Calculated properties

crystal  symmetry  case  method  remark  result  expt.
CdMnS₂ (cadmium manganese sulfide)  #8  +2.4% uniaxial strain along [100]  PBE0  -  magnetic moment per atom 0.00 μB/atom  -
MgPb₄S₃Se₂  #8  +4.5% shear strain between [001] and [010]  PBE  -  calculated E_gap 0.64 eV  -
Gd₂Fe₁₇C₃ (gadolinium iron carbide)  #166  -  PBE+U  -  E_form -0.07 eV per atom  -
InS  C2/m  -  GW (G₀W₀@PBE)  -  calculated E_gap 1.29 eV  InS (Pnnm): band gap 1.9 eV (single crystal, 300 K, optical measurements)
tetragonal PbTiO₃  #99  -1.2% uniaxial strain along [100]  PBE  without LO-TO splitting  maximum zone-center phonon frequency (no LO-TO splitting) 751 cm⁻¹  unstrained PbTiO3 (tetragonal perovskite, P4mm): highest zone-centre phonon 626.8 cm⁻¹ (ceramic, 300 K, unpolarised Raman)
Fe-Co-Pt compound Fe₂Co₅Pt₃  #156  -  EAM (force field)  -  elastic stiffness constant C44 59.76 GPa; Poisson's ratio ν_H in the Hill approximation 0.367; longitudinal sound speed in the polycrystalline material 4.482 km s⁻¹; polycrystalline transverse sound velocity 2.051 km s⁻¹; θ_D from the mean sound velocity 296.2 K  -
Ti₃C₂F  #115  -  PET-OMat-S (machine-learned potential)  -  mean atomic volume 11.6 Å³ per atom  -
GeSi₁₃  #8  -  Tersoff (force field)  -  θ_D from the mean sound velocity 549.2 K  -
MgCu2-type SrAl₂  -  -  WC  -  electronic density of states near the Fermi level (within about 0.2 eV) 0.512 states/eV per atom  -
InGaAl2N4  Pm  -1% biaxial strain in the (001) plane  PET-OMat-S (machine-learned potential)  -  ΔE vs. the undeformed cell 2.516 meV atom⁻¹; average in-plane normal stress (+ tensile, − compressive) -3.348 GPa  -
Li₂VNbO₆ (lithium vanadium niobium oxide)  #38  -  r2SCAN0  -  calculated direct gap E_g,dir 4.898 eV  -
YLuAl₂O₆ (yttrium lutetium aluminum oxide)  #164  -  MACE-MPA-0+D3(BJ) (machine-learned potential)  -  bulk elastic modulus 178 GPa  -
InAlPSb  #156  -  PBEsol  -  Hill shear modulus 28.70 GPa; Hill-averaged Young's modulus 74.03 GPa; elastic stiffness constant C11 100.5 GPa; elastic stiffness constant C12 41.83 GPa; elastic stiffness constant C13 30.52 GPa; elastic stiffness constant C33 121.7 GPa  -
Sr₂TiSnO₆ (strontium titanium tin oxide)  #87  -  PBE  -  average electron effective mass 0.61 m_e  -
InY₂AlN₄ (indium yttrium aluminum nitride)  #156  -  PBE0@PBE  -  calculated direct gap E_g,dir 2.722 eV  -
GeSiO₄  #13  +1% biaxial strain in the (001) plane  r²SCAN  -  calculated E_gap 3.46 eV  -
Hf₃Ta₃Al₂C₄ (hafnium tantalum aluminum carbide)  #156  -  MACE-MPA-0 (machine-learned potential)  without LO-TO splitting  maximum zone-center phonon frequency (no LO-TO splitting) 592 cm⁻¹  -
Bi₂S₃ (bismuth sulfide)  #166  -  PBE+D3(BJ)  -  elastic stiffness constant C13 22.03 GPa; elastic stiffness constant C33 41.23 GPa; elastic stiffness constant C44 23.87 GPa; Poisson's ratio ν_H in the Hill approximation 0.239  -
HfMoN₂ (hafnium molybdenum nitride)  #164  +0.75% uniaxial strain along [1-100]  PBEsol  doubtful  mean Fermi velocity ⟨v_F⟩ 3.714 10⁵ m/s  -
RbI (rubidium iodide)  #194  at 1 GPa, started as P63/mmc  GW (G₀W₀@PBE)  -  calculated E_gap 5.87 eV  RbI (rocksalt, Fm-3m) at ambient pressure: band gap 6.1 eV
VSnS₂Se₂  -  2D sheet  PBEsol  doubtful  E_vac − E_F 5.37 eV  -
YSc₂In₃N₆ (yttrium scandium indium nitride)  #5  -  PBE  -  calculated E_gap 1.66 eV  -
SnSiO₄  #14  +1.2% biaxial strain in the (001) plane  PBEsol  -  mean atomic volume 10.0 Å³ per atom  -
WSbI  #187  at 1.5 GPa  r²SCAN  -  electronic density of states near the Fermi level (within about 0.2 eV) 0.864 states/eV per atom  -